formula  space group  case  method  remark  highest optical phonon frequency at Γ [1/cm]  lab value
TaNbCo6Al4  I4/mmm  -1.5% biaxial strain in the (001) plane  r2SCAN meta-GGA  without LO-TO splitting  429  -
RbPBr6  C2/m  -  r2SCAN meta-GGA  without LO-TO splitting  351  -
Ca2MgPAs  Cmc21  -  r2SCAN meta-GGA  without LO-TO splitting  351  -
NaGaS2  P-3m1  -  GGA-PBEsol  without LO-TO splitting  317  -
Ni3In2Se2  R-3m  ε_biax = -2.25% in the (11-20) plane, all other strains zero  GGA-PBEsol  without LO-TO splitting  356  -
Hf2SiC  P63/mmc  same cell size and shape as Hf2SiN  r2SCAN meta-GGA  without LO-TO splitting  613  -
Mg2Sc2Rh3  R-3m  -  PET-MAD-S 1.6 (machine-learned potential)  without LO-TO splitting  302  -
PdZn2  Fm-3m  -  HSE06 hybrid DFT  without LO-TO splitting  174  -
SrCO3  R3m  -  PBEsol+D3(BJ)  without LO-TO splitting  1439  SrCO3 (Pnma): highest zone-centre phonon 1546 cm⁻¹ (298 K, Raman spectroscopy)
HgSnZn2Te4  I-4  -  r2SCAN meta-GGA  without LO-TO splitting  170  -
RuAl5  Pmmm  -  HSE06 hybrid DFT  without LO-TO splitting  439  -
ScInAl2N4  P2/m  -  r2SCAN meta-GGA  without LO-TO splitting  680  -